Calculated properties

We ran r²SCAN, at 300 K with vibrations on trigonal intermetallic Li3TmZn5 in No. 164 and found that its volume at 300 K with vibrations by r2SCAN is 16.23 Å³ per atom. We ran r²SCAN, at 300 K with vibrations on HoPd2In Heusler compound and found that its volume at 300 K with vibrations by r2SCAN is 19.20 Å³ per atom. When tetragonal AcB2C2 in No. 127 is calculated with r²SCAN, at 300 K with vibrations, the volume at 300 K with vibrations by r2SCAN is 12.60 Å³ per atom. We ran r²SCAN, at 300 K with vibrations on KW2O6 in P4/mmm and found that its volume at 300 K with vibrations by r2SCAN is 12.88 Å³ per atom. When orthorhombic Na2AuAs (sodium gold arsenide) in No. 63 is calculated with r²SCAN, at 300 K with vibrations, the volume at 300 K with vibrations by r2SCAN is 23.06 Å³ per atom. When orthorhombic ZnBeSi2O6 in No. 21 is calculated with r²SCAN, at 300 K with vibrations, the volume at 300 K with vibrations by r2SCAN is 12.35 Å³ per atom. Experiment gives VCoB3 (Cmcm) a volume of 7.95 Å³/atom (diffraction). When orthorhombic VCoB3 (vanadium cobalt boride) in No. 63 is calculated with r²SCAN, at 300 K with vibrations, the volume at 300 K with vibrations by r2SCAN is 7.79 Å³ per atom. When rhombohedral intermetallic Na2Pd3In in No. 166 is calculated with r²SCAN, at 300 K with vibrations, the volume at 300 K with vibrations by r2SCAN is 19.48 Å³ per atom. When orthorhombic TbFeC2 (terbium iron carbide) in No. 38 is calculated with r²SCAN, at 300 K with vibrations, the volume at 300 K with vibrations by r2SCAN is 12.64 Å³ per atom. When rhombohedral Ba2LaSbO6 in No. 148 is calculated with r²SCAN, at 300 K with vibrations, the volume at 300 K with vibrations by r2SCAN is 16.33 Å³ per atom. When KInS2 (C2/c) is measured, the volume is 27.91 Å³/atom (diffraction). When TlSe-type KInS2 in No. 140 is calculated with r²SCAN, at 300 K with vibrations, the volume at 300 K with vibrations by r2SCAN is 26.25 Å³ per atom. When orthorhombic SrZn2Ge2O7 in No. 63 is calculated with r²SCAN, at 300 K with vibrations, the volume at 300 K with vibrations by r2SCAN is 14.47 Å³ per atom. We ran r²SCAN, at 300 K with vibrations on orthorhombic Ti2BN in No. 63 and found that its volume at 300 K with vibrations by r2SCAN is 10.19 Å³ per atom. Experiment gives LaS (Fm-3m) a volume of 25.08 Å³/atom (diffraction). When rocksalt lanthanum monosulfide in No. 225 is calculated with r²SCAN+rVV10, at 300 K with vibrations, the volume at 300 K with vibrations by r2SCAN is 25.48 Å³ per atom. As measured, Cu2S (P43212) has a volume of 15.02 Å³/atom (diffraction). We ran r²SCAN, at 300 K with vibrations on tetragonal copper(I) sulfide in No. 96 and found that its volume at 300 K with vibrations by r2SCAN is 14.84 Å³ per atom. We ran r²SCAN, at 300 K with vibrations on tetragonal CoNiBeSi (cobalt nickel beryllium silicide) in No. 129 and found that its volume at 300 K with vibrations by r2SCAN is 9.77 Å³ per atom. We ran r²SCAN, at 300 K with vibrations on cubic intermetallic TaRe in No. 221 and found that its volume at 300 K with vibrations by r2SCAN is 16.26 Å³ per atom. As measured, TmRu3B2 (P6/mmm) has a volume of 12.97 Å³/atom (diffraction). When hexagonal TmRu3B2 (thulium ruthenium boride) in No. 191 is calculated with r²SCAN, at 300 K with vibrations, the volume at 300 K with vibrations by r2SCAN is 13.03 Å³ per atom. We ran r²SCAN, at 300 K with vibrations on Ag2GeO3 in P212121 and found that its volume at 300 K with vibrations by r2SCAN is 14.49 Å³ per atom. We ran r²SCAN, at 300 K with vibrations on monoclinic samarium niobate in No. 14 and found that its volume at 300 K with vibrations by r2SCAN is 13.08 Å³ per atom. We ran r²SCAN, at 300 K with vibrations on orthorhombic Na2AgP (sodium silver phosphide) in No. 63 and found that its volume at 300 K with vibrations by r2SCAN is 22.01 Å³ per atom. We ran r²SCAN, at 300 K with vibrations on tetragonal RbNbWO6 (rubidium niobium tungsten oxide) in No. 76 and found that its volume at 300 K with vibrations by r2SCAN is 15.77 Å³ per atom. When SrCaPb2Te4 in P4/mmm is calculated with r²SCAN, at 300 K with vibrations, the volume at 300 K with vibrations by r2SCAN is 35.83 Å³ per atom. We ran r²SCAN, at 300 K with vibrations on Li2LaIn in Fm-3m and found that its volume at 300 K with vibrations by r2SCAN is 23.08 Å³ per atom.